Benchmark for NpCo2 (Fd-3m)

Lattice constant a: calculated: DFT (PBEsol) 6.786 Å | expt.: 7.043 Å (Laves phase, polycrystal)
Volume: calculated: r2SCAN meta-GGA 12.95 Å³/atom; DFT (PBEsol) 12.71 Å³/atom; PET-OMat-S (machine-learned potential) 13.68 Å³/atom; DFT-LDA 12.42 Å³/atom; MACE-MPA-0 (machine-learned potential) 14.48 Å³/atom | expt.: 14.56 Å³/atom (diffraction)